First-principles data

Compound & Space group & Case & Method & Result & measured \\
\hline
ordered Hf0.75Ti0.25Si2 & C222, No. 21 & ε_biax = +3% in the (001) plane & PBE & cell length a 8.801 Å; lattice parameter b 9.103 Å; unit-cell parameter c 4.945 Å; crystal density 6.773 g/cc; nearest-neighbor distance averaged over all atoms 2.659 Å; d_min(Hf–first shell) 2.712 Å & - \\
GaAl2PAs2 & P3m1 & -1.2% biaxial strain in the (0001) plane & PBEsol & cell length a 3.913 Å; unit-cell parameter c 9.770 Å; crystal density 3.902 g/cc; nearest-neighbor distance averaged over all atoms 2.395 Å; d_min(P–first shell) 2.362 Å; distance from phosphorus to the furthest atom in its first coordination sphere 2.384 Å & - \\
TaNbO5 & Pm, No. 6 & at p = 12 GPa & LDA & cell length a 3.646 Å; unit-cell parameter c 6.444 Å; crystal density 7.326 g/cc & - \\
WSnO4 & Pnna & -1.2% biaxial strain in the (010) plane & r²SCAN & cell length a 5.548 Å; lattice parameter b 11.84 Å; unit-cell parameter c 4.952 Å; crystal density 7.485 g/cc; nearest-neighbor distance averaged over all atoms 1.907 Å; d_min(Sn–first shell) 2.179 Å & WSnO4 (Pnna): a = 5.627, b = 11.649, c = 4.997 Å (diffraction, on the paper's own axes) \\
GeBi4Te7 & P-3m1, No. 164 & uniaxially strained by -1.5% along [1-100] & rVV10 & cell length a 4.413 Å; unit-cell parameter c 24.39 Å; crystal density 7.207 g/cc; nearest-neighbor distance averaged over all atoms 3.109 Å; d_min(Te–first shell) 3.059 Å; distance from tellurium to the furthest atom in its first coordination sphere 3.323 Å & unstrained GeBi4Te7 (GeSb4Te7 type, trigonal, P-3m1): a = 4.36 Å; unstrained GeBi4Te7 (hexagonal, P-3m1): density = 7.61 g/cm³ \\
SrPbF4 & R-3m & - & PBE & cell length a 4.194 Å; unit-cell parameter c 20.51 Å; crystal density 5.912 g/cc; nearest-neighbor distance averaged over all atoms 2.548 Å & - \\
BC2As & Pmm2 & +2% biaxial strain in the (100) plane & PBEsol & cell length a 2.915 Å; lattice parameter b 2.997 Å; unit-cell parameter c 4.346 Å; crystal density 4.799 g/cc; nearest-neighbor distance averaged over all atoms 1.773 Å; d_min(B–first shell) 1.717 Å & - \\
AlB5N6 & P-6m2, No. 187 & at p = 1 GPa & PBE+D3(BJ) & cell length a 2.645 Å; unit-cell parameter c 18.92 Å; crystal density 2.391 g/cc; nearest-neighbor distance averaged over all atoms 1.527 Å; d_min(B–first shell) 1.527 Å; distance from boron to the furthest atom in its first coordination sphere 1.527 Å & - \\
Ag6InBi & Pmm2, No. 25 & - & PBE & cell length a 4.888 Å; lattice parameter b 6.201 Å; unit-cell parameter c 5.291 Å; crystal density 10.05 g/cc; nearest-neighbor distance averaged over all atoms 2.974 Å & - \\
SnSi2 & I41/amd & - & r²SCAN & cell length a 4.967 Å; unit-cell parameter c 9.692 Å; crystal density 4.858 g/cc; nearest-neighbor distance averaged over all atoms 2.529 Å; closest interatomic contact involving tin 2.766 Å & - \\
PbSn2SSe2 & P3m1 & - & PBEsol & cell length a 4.194 Å; unit-cell parameter c 10.28 Å; crystal density 6.729 g/cc; nearest-neighbor distance averaged over all atoms 2.941 Å & - \\
karrooite (MgTi2O5) & Cmcm & +2% biaxial strain in the (001) plane & PBE & cell length a 3.830 Å; lattice parameter b 10.01 Å; unit-cell parameter c 9.971 Å; crystal density 3.476 g/cc; nearest-neighbor distance averaged over all atoms 1.922 Å; d_min(Ti–first shell) 1.834 Å & MgTi2O5 (Cmcm): a = 3.739, b = 9.719, c = 10.016 Å (powder XRD, on the paper's own axes); unstrained MgTi2O5 (Cmcm): density = 3.58 g/cm³ \\
Eu3ZrBi3Sb2 & P63/mcm, No. 193 & - & PBE+U & cell length a 9.850 Å; unit-cell parameter c 6.545 Å & - \\
layered hexagonal AlN & P63/mmc & - & PBE & cell length a 3.314 Å; unit-cell parameter c 4.187 Å; crystal density 3.418 g/cc; nearest-neighbor distance averaged over all atoms 1.914 Å; d_min(N–first shell) 1.914 Å; distance from nitrogen to the furthest atom in its first coordination sphere 2.093 Å & AlN (phase not stated): density = 3.26 g/cm³ (298 K, hexagonal) \\
rock-salt LiCl & Fm-3m & at 6 GPa & r²SCAN & cell length a 4.883 Å; crystal density 2.418 g/cc; nearest-neighbor distance averaged over all atoms 2.442 Å; d_min(Li–first shell) 2.442 Å; distance from lithium to the furthest atom in its first coordination sphere 2.442 Å; change in cell volume -11.77 % & LiCl (Fm-3m) at ambient pressure: density = 2.068 g/cm³ (single crystal, 295 K); LiCl (rock-salt, Fm-3m) at ambient pressure: a = 5.14 Å (323 K, salt in PDMS foam, dry N2, partly dehydrated, in situ XRD) \\
cadmium metavanadate & Fm-3m, No. 225 & at p = 5 GPa & PBE & cell length a 7.428 Å; crystal density 5.028 g/cc; nearest-neighbor distance averaged over all atoms 1.943 Å; d_min(V–first shell) 1.857 Å; distance from vanadium to the furthest atom in its first coordination sphere 1.857 Å; change in cell volume -2.448 % & CdV2O6 (C2/m) at ambient pressure: density = 4280 kg/m³, or 4.28 g/cm³ \\